DFT results

| crystal | space group | system | theory | remark | result | measured |
|---|---|---|---|---|---|---|
| SnSi5 | I-4m2 | - | HISS | - | calculated band gap 1.1 eV | - |
| LaPdSb | F-43m | with the lattice vectors of ErPdSb | HSE06 hybrid DFT | - | calculated direct gap Eg,dir 1.460 eV | - |
| Y3AlN | Pm-3m | +1.6% biaxial strain in the (111) plane | DFT (PBEsol) | - | ρph(300 K) in the ab plane 24.61 μΩ cm; c-axis resistivity due to electron-phonon scattering at 300 K 24.10 μΩ cm; electron-phonon coupling strength λ 0.210; electron mean free path at 300 K 9.742 nm | - |
| InAl2P2As | I-4m2 | -3.6% [110] uniaxial strain | DFT (PBEsol) | - | volume per atom 23 Å³ per atom | - |
| TaNb2N5 | Cmc2_1 | - | PET-OMat-S (machine-learned potential) | - | polycrystalline transverse sound velocity 3.574 km/s; Debye temperature from elastic constants 504.2 K | - |
| TiPt2S3Se3 | P3m1 | -4.5% isotropic strain within the (0001) plane | r2SCAN+D3(BJ) | - | volume per atom 20 Å³ per atom | - |
| W3Rh5 | Amm2 | under 1.5 GPa | PET-OMat-S (machine-learned potential) | - | volume per atom 15 Å³ per atom | - |
| Cs5F4Br | C2/m | - | r2SCAN meta-GGA | - | electron band mass 0.45 mₑ | - |
| Cs3F2Cl | P-3m1 | - | r2SCAN meta-GGA | - | E_f -2.6 eV per atom | - |
| YScCu2 | P4/mmm | - | HSE06 hybrid DFT | - | bulk modulus B0 77 GPa | - |
| MoIr5 | Cmmm | under 4 GPa | HSE06 hybrid DFT | - | volume per atom 14 Å³ per atom | - |
| NbWIr2 | Pmmm | - | OFR2 | - | E_f -0.4 eV per atom | - |
| ZrP2O6F2 | P-3m1 | +3% equibiaxial strain in (0001), other strain components zero | DFT-LDA | - | calculated direct gap Eg,dir 3.724 eV | - |
| Ag2VPO6 | C2/m | -1% isotropic strain within the (010) plane | r2SCAN meta-GGA | - | volume per atom 12 Å³ per atom | unstrained Ag2VPO6 (C2/m): volume 12.33 Å³/atom (diffraction) |
| La2AuAg3 | Pmm2 | at 4 GPa | BLYP | - | D(E) averaged from about 0.2 eV below to about 0.2 eV above EF 0.885 states/eV per atom | - |
| ScCuS2 | P-421m | - | DFT (PBEsol) | doubtful | relative permittivity εr (electronic contribution, averaged over directions) 11.41; static refractive index n(0) averaged over directions 3.378 | - |